First-principles data

At the PBEsol level, Na6ZnSn2 (C2/m) (-1.6% biaxial strain in the (010) plane) shows a volume of 26.8 Å³ per atom. In experiments on unstrained Na6ZnSn2 (C2/m), the volume is 28.26 Å³/atom (293 K, diffraction). At the SevenNet-l3i5 (machine-learned potential) level, rhombohedral Mn₂Ni₄CdSi (R-3m, No. 166) shows a G_Hill of 35.17 GPa, a Young's modulus (Voigt–Reuss–Hill average) of 95.48 GPa, a c11 of 214.9 GPa, a c12 of 108.5 GPa, a c13 of 72.52 GPa and a c33 of 124.6 GPa. At the WC level, orthorhombic Ba₂InBi (Amm2, No. 38) (strained +3.6% in shear between [100] and [001]) shows a DOS within ~0.2 eV of E_F of 0.528 states/eV per atom, an average band velocity magnitude at E_F of 3.657 10⁵ m/s, a strain-induced change in total energy of 1.324 meV/atom and a shearing stress (τ) of 0.295 GPa. At the PBEsol level, a sheet of SnO2 shows a cell length a of 3.186 Å, a ⟨d_NN⟩ of 2.096 Å, a z_max − z_min of the atomic positions of 2.007 Å, a minimum first-shell coordination distance d_min of Sn of 2.096 Å and a largest Sn–ligand distance in the first coordination shell of 2.096 Å. According to LDA, tetragonal Fe₂Ni (I4/mmm, No. 139) has a net spin moment of 1.86 Bohr magnetons per atom. According to PBE, BeSO4 (I-4) (at 6 GPa) has a volume change of -14.03 %. According to PBE, hexagonal AgZnSi (P-6m2, No. 187) has a DOS within ~0.2 eV of E_F of 0.228 states/eV per atom. According to PBE+U, orthorhombic Ni₃SnTeO₈ (Fdd2, No. 43) has an E_f of -1.29 eV/atom.